First-principles data

Pt₅Os₄ [I4/mmm, no. 139]
functional: DFT-PBEsol
volume: 14.5 Å³ per atom

urea (CH₄N₂O) [P4̄2₁m, no. 113], at p = 2 GPa
functional: r2SCAN+rVV10
mean electron effective mass: 0.74 electron masses

TaNbO5 [Pm]
functional: DFT (r2SCAN)
lattice constant a: 3.842 Å
lattice constant b: 3.858 Å
lattice constant c: 6.797 Å
density: 6.067 g/cm³
mean distance to the nearest neighbour: 1.924 Å
β of the conventional cell: 106.0 °

TiSeSN₃Cl₂ [P1̄, no. 2]
functional: LAK
remark: doubtful: it includes the strain energy of another functional's geometry
formation energy: -0.50 eV per atom

CoTaGe [P4₂22, no. 93]
functional: DFT-PBEsol
volume: 15.7 Å³ per atom

tungsten diselenide [P6̄m2, no. 187], at p = 2 GPa
functional: rev-vdW-DF2
computed smallest direct gap: 1.590 eV
measured: WSe2 (P63/mmc): smallest direct gap = 1.69 eV (as the energy of the A exciton, extrapolated to 0 K, by reflectance contrast spectroscopy, on a flake 20 nm thick)

FeLiBr₂I₂ [C2, no. 5], -1.5% isotropic strain within the (001) plane
functional: DFT-PBEsol
largest spin moment on one atom: 3.564 μB
energy relative to the unstrained cell: 0.768 meV/atom
mean in-plane stress, positive in tension: -0.254 GPa

AlY₃O₆ [R3, no. 146], at p = 9 GPa
functional: DFT-PBEsol
remark: without LO-TO splitting
highest zone-center phonon frequency: 700 cm⁻¹

Hg₃S₂Se [P4̄m2, no. 115], P4̄m2 chemical order, 44% hetero-pairs
functional: PBEsol+D3
remark: doubtful: it includes the strain energy of another functional's geometry
energy relative to the P-4m2 order with 22% unlike pairs: 0.877 meV/atom

CuBa₂As₂ [Cmc2₁, no. 36]
functional: DFT-PBEsol
formation energy: -0.79 eV per atom

Hf2STe3 [C2/m], +2% biaxial strain in the (100) plane
functional: rev-vdW-DF2
computed band gap: 0.00 eV

V₂CAs₂ [R3̄m, no. 166], +1.5% isotropic strain within the (0001) plane
functional: r2SCAN+D3(BJ)
energy relative to the unstrained cell: 5.859 meV/atom
mean in-plane stress, positive in tension: 4.208 GPa